formula & space group & system & theory & remark & result & expt. \\
\hline
Sr$_4$Mo$_3$O$_{10}$ & I4/mmm, no. 139 & - & r2SCAN & - & density ρ 5.87 g/cm^3; decomposition energy ΔE$_d$ (compound minus competing phases) -1 meV/atom; atomisation energy per atom 5.77 eV/atom; DOS at the Fermi level 0.17 per eV per atom & - \\
NaHoHf$_2$O$_6$ (100) surface & Imm2, no. 44 & - & band alignment in G0W0 (on r2SCAN's bands) & a learned potential puts a cut that couldn't be used 0.17 J/m² lower; the crystal distorts in a learned potential; 4f levels left out & E$_{vac}$ − E$_{VBM}$ (G0W0, lowest-energy surface) 8.06 eV; electron affinity χ of the lowest-energy surface from G_0W_0 1.35 eV & - \\
θ-Al2O3 & C2/m & - & r2SCAN & - & self-trapped hole (STH) binding energy 0.683 eV; hole polaron level depth (ε$_{pol}$ − E$_{VBM}$) 2.08 eV & - \\
Mn$_3$Pd$_9$Ga$_3$Al & P4/mmm, no. 123 & - & r2SCAN & - & bulk modulus K 160 GPa & - \\
beta-SnS & Cmcm, no. 63 & Br at an interstitial site & a hydrogen-like model (on r2SCAN+rVV10's band mass) & a hydrogen-like estimate & position of the defect's donor level below E$_{CBM}$ 0.00 eV; depth of the defect's deepest level from the nearer band edge 0.00 eV & - \\
Ta$_4$SiC$_2$ & Cmcm, no. 63 & isolated P impurity & r2SCAN & - & dilute heat of solution of P -0.58 eV; solution enthalpy ΔH$_{sol}$ of P at the solid solubility limit 0.54 eV; relaxation volume of the P solute -1.5 Å^3 & - \\
TaMn & Pm$\bar{3}$m, no. 221 & - & PBEsol & - & density ρ 14.14 g/cm^3; decomposition energy ΔE$_d$ (compound minus competing phases) -46 meV/atom; DOS at the Fermi level 0.25 per eV per atom & - \\
scheelite GdTaO$_4$ & - & - & r2SCAN & - & magnetic moment 0.00 μ_B/atom & GdTaO4 (C2/c): saturation moment per atom = 1.147 μB (powder, saturating magnetisation at 2 K and 9 T) \\
ThFe$_2$SiC (112) surface & Cmcm, no. 63 & - & r2SCAN & - & surface energy γ 1.65 J/m2 & - \\
SrBi3Fe3TiO12 & P1 & - & r2SCAN+U & - & magnetic moment 0.25 μ_B/atom & - \\
ScSbO$_4$ & Cmmm, no. 65 & - & derived from HSE06, and from the study of doping limits (r2SCAN, against HSE06's band edges) & - & energy difference between the n-type and p-type doping limits 1.87 eV & - \\
V$_6$GaGe & Pm$\bar{3}$, no. 200 & - & r2SCAN & the magnetic order is undecided & largest atom-resolved magnetic moment 0.96 Bohr magnetons; μ$_{0M}$ 0.00 T; absolute DOS spin polarization at E$_F$ 0.00 %; E(lowest non-FM order) − E(FM) -2 meV per magnetic atom & - \\